DFT results

With PBE, we obtain for SbAgF₄ in R3̄m a calculated VBM–CBM gap of 2.60 eV.
Calculations on Zn2ZrTiO6 in C2/m (+2% biaxial strain in the (001) plane, other dimensions held) with PBEsol yield a calculated VBM–CBM gap of 2.27 eV.
With PBE, we obtain for a sheet of ZnBiSbTe4 a calculated VBM–CBM gap of 0.39 eV.
Calculations on ordered Ge₀.₅Si₀.₅O₂ in P1 (P1 order with 50% unlike pairs) with HSE06@PBE yield a calculated VBM–CBM gap of 5.91 eV.
Calculations on Os₂LuSi₂ in I4/mmm (+1.5% biaxial strain in the (100) plane) with r²SCAN yield a calculated VBM–CBM gap of 0.00 eV.
With HSE06@PBE, we obtain for SnGeSi₄ in Imm2 (+1% biaxial strain in the (001) plane) a calculated VBM–CBM gap of 0.79 eV.
With WC, we obtain for ZrZnCu₂S₄ in I4̄2m (-2.25% uniaxial strain along [001], other dimensions held) a calculated VBM–CBM gap of 1.13 eV.
Calculations on BiI3 in P-3 with HSE06@PBE yield a calculated VBM–CBM gap of 3.06 eV. As measured, BiI3 (R-3) has a band gap of 1.67 eV.
Calculations on ordered W₀.₅Mo₀.₅S₂ in P6̄m2 (-3% biaxial strain in the (0001) plane) with GW (G₀W₀@LDA) yield a calculated VBM–CBM gap of 1.36 eV. As measured, unstrained W0.5Mo0.5S2 (alloy, P63/mmc) has a band gap of 1.4 eV (photoluminescence at ambient conditions).
Calculations on RbKMg2F6 in P4/mmm (-2.4% biaxial strain in the (001) plane) with PBE yield a calculated VBM–CBM gap of 6.96 eV.
Calculations on beta-GaN with PBE0@PBE yield a calculated VBM–CBM gap of 3.39 eV. When it is measured, the band gap is 3.3 eV (zincblende, 0 K, direct).
With RPBE, we obtain for a sheet of NbSnTe4 a calculated VBM–CBM gap of 0.00 eV.
Calculations on cinnabar-type HgSe (on the lattice of HgS) with GW (G₀W₀@PBE) yield a calculated VBM–CBM gap of 0.86 eV. As measured, unstrained HgSe (F-43m) has a band gap of 0.0 eV (zero-gap material).
With HSE06, we obtain for ordered MoS₀.₅Se₁.₅ in P3̄m1 a calculated VBM–CBM gap of 0.94 eV.
With PBE, we obtain for C in Fd-3m a calculated VBM–CBM gap of 4.10 eV. As measured, it has a band gap of 5.47 eV (diamond).
With LDA+SOC, we obtain for ordered GaTe₀.₂₅Se₀.₇₅ in P3m1 (+1% biaxial strain in the (0001) plane, other dimensions held) (remark: doubtful: the gap is so narrow that the bands may be crossed or inverted) a calculated VBM–CBM gap of 0.07 eV.